Calculated properties

MACE-MPA-0 (machine-learned potential) predicts that TiNiCu2 (P4/nmm) (remark: without LO-TO splitting) has a top zone-centre optical mode of 267 cm-1.
HSE06 predicts that Ti$_{6}$O (P$\bar{3}$1m) ([0001] axis strained uniaxially by +2.4%) (remark: without LO-TO splitting) has a top zone-centre optical mode of 494 cm-1.
PET-OMAD-S (machine-learned potential) predicts that MgCdZnTe$_{3}$ (R3m) has a heat of formation of -0.52 eV atom⁻¹.
Experimentally, unstrained GaAs0.5Sb0.5 (alloy, F-43m) has a band gap of 0.81 eV. B1WC gives Ga$_{2}$AsSb (P$\bar{4}$m2) (under biaxial strain of +0.75% in the (001) plane) a calculated bandgap energy of 0.70 eV.
MACE-MPA-0 (machine-learned potential) predicts that Mg4NbS4O (Cm) has a cell volume per atom of 16.3 Å3/atom.
Measurements on unstrained SiC (R3m) find a volume of 10.35 Å³/atom (diffraction). r²SCAN gives 4H-SiC (under biaxial strain of +3% in the (10$\bar{1}$0) plane) a cell volume per atom of 10.9 Å3/atom.
HSE06 predicts that RbScGeCl6 (P312) (-1.5% biaxial strain in the (10-10) plane) has a calculated minimum direct band gap of 4.441 eV, an E$_{strain}$ of 0.677 meV per atom and an avg. in-plane stress (+ = tension) of -0.231 GPa.
rVV10 gives BiSbSTeSe (Cm) (under biaxial strain of +2% in the (100) plane) a lowest ω$_{opt}$(Γ) (< 0 if imaginary) of -39.58 cm-1.
HSE06 predicts that Ba2Sr2P2O (I4/mmm) (-1% biaxial strain in the (001) plane) has a unit-cell parameter a of 4.815 Å, a c of 16.86 Å, a calculated density of 4.484 g/cm³, a mean nearest-neighbor separation of 2.801 Å, a shortest bond length from Sr to its first coordination sphere of 2.408 Å and a maximum first-shell Sr–neighbour separation r$_{max}$ of 2.408 Å.
HSE06 gives MgZnHg$_{4}$Se$_{4}$Te$_{2}$ (Cm) a calculated bandgap energy of 0.71 eV.
LDA predicts that ZnGeP$_{2}$ (P$\bar{4}$m2) (+3% equibiaxial strain in (001), other strain components zero) has an E$_{strain}$ of 20.05 meV per atom and an avg. in-plane stress (+ = tension) of 5.210 GPa.
PBEsol predicts that GaIn$_{3}$As$_{4}$ (P2/m) (at 3 GPa) has a cell volume per atom of 21.1 Å3/atom.
HISS gives InBi2Te (P-1) a calculated bandgap energy of 0.00 eV.
r²SCAN predicts that C$_{2}$GeSi$_{9}$ (P3m1) (remark: without LO-TO splitting) has a top zone-centre optical mode of 721 cm-1.
PBEsol predicts that trigonal BaSi$_{2}$ (P$\bar{3}$m1) has a basal-plane resistivity scaling figure of merit (ρ$_{0λ}$) of 18.26 10⁻¹⁶ Ω m² and a ρλ along the c-axis of 23.75 10⁻¹⁶ Ω m².
MACE-MPA-0 (machine-learned potential) gives Ti2ZnN (P63/mmc) (+2.4% uniaxial strain along [1-100], other dimensions held) a lowest ω$_{opt}$(Γ) (< 0 if imaginary) of 67.50 cm-1.
In the lab, SnS2 (P-3m1) shows a smallest direct gap of 2.88 eV (CdI2 type (C6), direct transition, optical absorption). HSE06+D3(BJ) predicts that 1T-SnS$_{2}$ has a calculated minimum direct band gap of 2.763 eV.
r2SCAN+D4 predicts that Ra3SrO4 (Cmmm) has a heat of formation of -2.64 eV atom⁻¹.
r2SCANh predicts that GaScGe$_{2}$O$_{7}$ (C2) has a calculated minimum direct band gap of 5.143 eV.
HSE06 predicts that CsRbK$_{2}$Cd$_{4}$As$_{4}$ (C2/m) ([001] axis strained uniaxially by +2.4%) has a calculated minimum direct band gap of 0.378 eV.
r2SCAN+D3(BJ) predicts that Zr$_{3}$S$_{3}$SeTe$_{2}$ (Cm) (under biaxial strain of -1.5% in the (001) plane) has an E$_{strain}$ of 5.638 meV per atom and an avg. in-plane stress (+ = tension) of -2.325 GPa.
HSE06 gives AgAlO2 (Pna21) a lowest ω$_{opt}$(Γ) (< 0 if imaginary) of 49.95 cm-1.
BLYP predicts that K$_{2}$PbI$_{4}$ (C2/m) has a heat of formation of -1.24 eV atom⁻¹.
HSE06+D3 predicts that H (P6$_{3}$/mmc) (at 4 GPa) (remark: doubtful: two programs disagree under rVV10) has a unit-cell parameter a of 2.669 Å, a c of 4.229 Å and a relative volume change of -39.02 %.